With SevenNet-0 (machine-learned potential), we obtain for C15 MgZn2 a longitudinal speed of sound in a polycrystal of 3.698 km/s, a transverse speed of sound in a polycrystal of 1.442 km/s and an elastic Debye temperature of 189.7 K.
When Ni (Fm-3m) is measured, the longitudinal speed of sound is 5.6 km/s (approximate) and the transverse speed of sound is 2990 m/s (polycrystal, unmagnetized). When Ni (phase not stated) is measured, the Debye temperature is 450 K (low-temperature limit, approximate). Calculations on Ni (Fd-3m) with PET-OMat-S (machine-learned potential) yield a longitudinal speed of sound in a polycrystal of 5.771 km/s, a transverse speed of sound in a polycrystal of 3.009 km/s and an elastic Debye temperature of 446.2 K.
Measurements on InN (wurtzite, P63mc) find a Debye temperature of 660 K (calorimetric, calorimetry). With DFT (PBE), we obtain for rock salt InN (Fm-3m) a longitudinal speed of sound in a polycrystal of 5.869 km/s, a transverse speed of sound in a polycrystal of 3.390 km/s and an elastic Debye temperature of 473.4 K.
Calculations on intermetallic ThPt3 (Pm-3m) with SevenNet-0 (machine-learned potential) yield a longitudinal speed of sound in a polycrystal of 3.562 km/s, a transverse speed of sound in a polycrystal of 1.455 km/s and an elastic Debye temperature of 183.5 K.
When ZrO2 (phase not stated) is measured, the longitudinal speed of sound is 7020 m/s (ceramic, sample density 5.70 g/cm3) and the transverse speed of sound is 3660 m/s (ceramic, sample density 5.70 g/cm3). With DFT (PBE), we obtain for cubic ZrO2 a longitudinal speed of sound in a polycrystal of 7.817 km/s, a transverse speed of sound in a polycrystal of 4.105 km/s and an elastic Debye temperature of 611.4 K.
With PET-OMAD-S (machine-learned potential), we obtain for intermetallic LaAu (Pm-3m) a longitudinal speed of sound in a polycrystal of 2.882 km/s, a transverse speed of sound in a polycrystal of 1.036 km/s and an elastic Debye temperature of 118.5 K.
With DFT-LDA, we obtain for the tin silicide SnSi7 (P-43m) (in the GeSi7 lattice) a longitudinal speed of sound in a polycrystal of 7.559 km/s, a transverse speed of sound in a polycrystal of 4.205 km/s and an elastic Debye temperature of 515.2 K.
Measurements on TiN (B1, Fm-3m) at ambient pressure find a Debye temperature of 636 K (calorimetric, computed per mole of metal atoms, not per mole of all atoms, low-temperature specific heat). Measurements on TiN (Fm-3m) at ambient pressure find a longitudinal speed of sound of 9.4 km/s (Brillouin scattering) and a transverse speed of sound of 5.72 km/s (Brillouin scattering). With GFN1-xTB (tight binding), we obtain for the titanium nitride TiN (Fm-3m) (under 9 GPa) a longitudinal speed of sound in a polycrystal of 8.493 km/s, a transverse speed of sound in a polycrystal of 4.401 km/s and an elastic Debye temperature of 708.7 K.
Calculations on Ba2OsGaO6 (Fm-3m) with MACE-MPA-0 (machine-learned potential) (remark: not the ground state) yield a longitudinal speed of sound in a polycrystal of 5.275 km/s, a transverse speed of sound in a polycrystal of 2.849 km/s and an elastic Debye temperature of 398.9 K.
When Si (Fd-3m) is measured, the longitudinal speed of sound is 8429 m/s, the transverse speed of sound is 5.3 km/s (cubic) and the Debye temperature is 650 K (diamond, 0 K). Calculations on diamond cubic Si with DFT (PBE) yield a longitudinal speed of sound in a polycrystal of 8.686 km/s, a transverse speed of sound in a polycrystal of 5.228 km/s and an elastic Debye temperature of 628.8 K.
With PET-OMat-S (machine-learned potential), we obtain for intermetallic MoHg7 (Fm-3m) a longitudinal speed of sound in a polycrystal of 2.664 km/s, a transverse speed of sound in a polycrystal of 1.087 km/s and an elastic Debye temperature of 130.6 K.
Calculations on L12 ScPt3 (Pm-3m) with SevenNet-0 (machine-learned potential) yield a longitudinal speed of sound in a polycrystal of 3.768 km/s, a transverse speed of sound in a polycrystal of 1.608 km/s and an elastic Debye temperature of 214.3 K.
Calculations on the sodium calcium yttrium selenide Na3CaYSe4 (P-43m) with PET-OMat-S (machine-learned potential) yield a longitudinal speed of sound in a polycrystal of 3.919 km/s, a transverse speed of sound in a polycrystal of 1.773 km/s and an elastic Debye temperature of 188.7 K.
With DFT (PBEsol), we obtain for Al4As3Sb (Cm) a longitudinal speed of sound in a polycrystal of 5.393 km/s, a transverse speed of sound in a polycrystal of 2.998 km/s and an elastic Debye temperature of 343.1 K.
With CHGNet 0.3.0 (machine-learned potential), we obtain for MgAg3 (Pm-3m) (on the lattice of MgPd3) a longitudinal speed of sound in a polycrystal of 4.620 km/s, a transverse speed of sound in a polycrystal of 1.880 km/s and an elastic Debye temperature of 253.1 K.
With SevenNet-l3i5 (machine-learned potential), we obtain for MgCa2TeO6 (Fm-3m) a longitudinal speed of sound in a polycrystal of 7.277 km/s, a transverse speed of sound in a polycrystal of 4.246 km/s and an elastic Debye temperature of 608.0 K.
Calculations on CuAu-ordered InGaSb2 (P-4m2) with DFT (PBE) (remark: doubtful: the run may have ended in a false, metastable or unconverged electronic or spin state) yield a longitudinal speed of sound in a polycrystal of 3.586 km/s, a transverse speed of sound in a polycrystal of 2.002 km/s and an elastic Debye temperature of 206.4 K.
Calculations on intermetallic AgAu3 (Pm-3m) (in the CuAu3 lattice) with EAM (force field) yield a longitudinal speed of sound in a polycrystal of 3.917 km/s, a transverse speed of sound in a polycrystal of 1.649 km/s and an elastic Debye temperature of 221.7 K.
With MACE-MPA-0 (machine-learned potential), we obtain for intermetallic Pd3Fe (Pm-3m) (in the Ni3Fe lattice) a longitudinal speed of sound in a polycrystal of 7.866 km/s, a transverse speed of sound in a polycrystal of 3.698 km/s and an elastic Debye temperature of 554.5 K.
Calculations on Hg4Te3Se (P-43m) with DFT-LDA (remark: doubtful) yield a longitudinal speed of sound in a polycrystal of 2.813 km/s, a transverse speed of sound in a polycrystal of 1.190 km/s and an elastic Debye temperature of 125.6 K.
Calculations on Cd3HgSe4 (P-43m) with Stillinger-Weber (force field) yield a longitudinal speed of sound in a polycrystal of 3.760 km/s, a transverse speed of sound in a polycrystal of 2.088 km/s and an elastic Debye temperature of 228.6 K.
With DFT-LDA, we obtain for TaW (Pm-3m) a longitudinal speed of sound in a polycrystal of 4.637 km/s, a transverse speed of sound in a polycrystal of 2.207 km/s and an elastic Debye temperature of 292.1 K.
Calculations on intermetallic NbMnCoAl (F-43m) with DFT (PBE) yield a longitudinal speed of sound in a polycrystal of 6.921 km/s, a transverse speed of sound in a polycrystal of 3.902 km/s and an elastic Debye temperature of 547.5 K.
Experiment gives AuIn2 (Fm-3m) a Debye temperature of 187 K. With PET-OMat-S (machine-learned potential), we obtain for blue gold (AuIn2) a longitudinal speed of sound in a polycrystal of 2.878 km/s, a transverse speed of sound in a polycrystal of 1.545 km/s and an elastic Debye temperature of 176.9 K.
With DFT-LDA, we obtain for the gallium aluminum arsenide Ga2AlAs3 (I-4m2) a longitudinal speed of sound in a polycrystal of 5.239 km/s, a transverse speed of sound in a polycrystal of 3.035 km/s and an elastic Debye temperature of 356.6 K.
Calculations on Mg4SnSiO8 (F-43m) with rigid-ion Morse (force field) yield a longitudinal speed of sound in a polycrystal of 7.428 km/s, a transverse speed of sound in a polycrystal of 3.748 km/s and an elastic Debye temperature of 566.5 K.
As measured, SnSe (Pnma) has a transverse speed of sound of 1250 m/s (ultrasonic pulse echo). As measured, SnSe (orthorhombic Pnma) has a Debye temperature of 206 K (single crystal, calorimetric, heat capacity). As measured, SnSe (α, Pnma) has a longitudinal speed of sound of 2717 m/s, or 2.717 km/s. With DFT (r2SCAN), we obtain for NaCl-type SnSe a longitudinal speed of sound in a polycrystal of 4.002 km/s, a transverse speed of sound in a polycrystal of 2.302 km/s and an elastic Debye temperature of 252.9 K.
Calculations on intermetallic FeRu (Pm-3m) with r²SCAN+rVV10 (remark: doubtful) yield a longitudinal speed of sound in a polycrystal of 6.154 km/s, a transverse speed of sound in a polycrystal of 3.266 km/s and an elastic Debye temperature of 461.9 K.
Calculations on the tin sulfide SnS2 (Pa-3) with DFT (PBE) (remark: doubtful) yield a longitudinal speed of sound in a polycrystal of 4.633 km/s, a transverse speed of sound in a polycrystal of 2.125 km/s and an elastic Debye temperature of 255.4 K.
Calculations on the vanadium ruthenium antimonide VRuSb (F-43m) (in the NbRuSb lattice) with PET-OMat-S+D3(BJ) (machine-learned potential) yield a longitudinal speed of sound in a polycrystal of 4.184 km/s, a transverse speed of sound in a polycrystal of 2.116 km/s and an elastic Debye temperature of 263.6 K.
Measurements on HgS (cinnabar, P3121) find a longitudinal speed of sound of 2.4 km/s and a transverse speed of sound of 1.27 km/s. Measurements on HgS (phase not stated) find a Debye temperature of 152 K (calorimetric, extrapolated to 0 K). Calculations on β-HgS with DFT-LDA yield a longitudinal speed of sound in a polycrystal of 3.357 km/s, a transverse speed of sound in a polycrystal of 1.425 km/s and an elastic Debye temperature of 164.7 K.
Calculations on the cesium silver gallium fluoride Cs2AgGaF6 (Fm-3m) with PET-OMAD-S (machine-learned potential) yield a longitudinal speed of sound in a polycrystal of 3.513 km/s, a transverse speed of sound in a polycrystal of 1.599 km/s and an elastic Debye temperature of 209.8 K.